First-principles data

crystal & space group & case & lab value & functional & remark & result \\
\hline
ZnSiAs2 & P4/mmm & - & - & DFT-r2SCAN & - & density of states within about 0.2 eV of the Fermi level 0.415 states/eV per atom \\
ordered InAl$_{0.5}$Ga$_{0.5}$O$_3$ & Cm & -0.8% biaxial strain in the (001) plane & - & PET-OMAD-S (machine-learned potential) & - & energy relative to the unstrained cell 0.709 meV/atom; mean in-plane stress, positive in tension -1.260 GPa \\
KPb$_2$PBr$_2$ & P$\bar{6}$m2 & at 2 GPa & - & HSE06@PBE & - & calculated band gap 0.4 eV \\
W$_2$TeO$_9$ & P$\bar{3}$m1 & - & - & HSE06@PBE & - & calculated band gap 3.5 eV \\
ordered GeS$_{0.375}$Se$_{0.625}$ & C2/m & - & - & DFT-HSE06 & - & calculated band gap 0.2 eV \\
orthorhombic perovskite MgTiO$_3$ & Pnma & - & MgTiO3 (R-3): formation enthalpy = -1570 kJ/mol (298 K, Kubaschewski's thermochemical tables) & DFT-PBE & - & formation energy -2.9 eV per atom \\
CrCdSTe & P3m1 & -0.5% uniaxial strain along [1-100] & - & DFT-PBEsol & - & volume 21 Å³ per atom \\
Cs$_2$MnS$_2$ & Ibam & -2% uniaxial strain along [001] & - & DFT-PBE & - & largest spin moment on one atom 4.069 μB; energy relative to the unstrained cell 1.718 meV/atom; uniaxial stress, positive in tension -0.816 GPa \\
Hf$_3$P$_2$S$_3$ & P$\bar{6}$2m & - & - & DFT-PBE & - & volume 19 Å³ per atom \\
ordered Al$_{0.75}$In$_{0.25}$N & Pm$\bar{3}$m & -3% uniaxial strain along [110], other dimensions held & - & DFT-PBEsol & - & calculated smallest direct gap 3.426 eV \\
CdMnSSe & P3m1 & spins ferromagnetic & - & DFT-PBE & - & largest spin moment on one atom 4.321 μB; shear modulus (Hill average) 15.26 GPa; Young's modulus (Hill average) 41.65 GPa; elastic constant C11 72.03 GPa; elastic constant C12 42.57 GPa; elastic constant C13 37.29 GPa \\
tetragonal BaTiO$_3$ & P4mm & at 8 GPa & BaTiO3 (P4mm) at ambient pressure: volume = 12.86 Å³/atom (diffraction) & PET-OMAD-S+D3(BJ) (machine-learned potential) & doubtful & volume 12 Å³ per atom \\
Hg$_2$GeSe$_4$ & I$\bar{4}$ & +0.5% biaxial strain in the (100) plane & unstrained Hg2GeSe4 (I-4): volume = 25.87 Å³/atom (150 K, diffraction) & DFT (LDA) & - & volume 25 Å³ per atom \\
ZrSnS$_2$Se$_2$ & Cm & - & - & r2SCAN+D3(BJ) & - & volume 25 Å³ per atom \\
Ir$_2$Cu & P4/mmm & - & - & DFT-PBEsol & - & bulk modulus 225 GPa \\
NaMnF4 & P21/c & - & - & PBE+U & - & calculated gap between filled and empty bands at the mesh's k-points, which can be wider than the band gap (0 if under 0.1 eV) 2.17 eV \\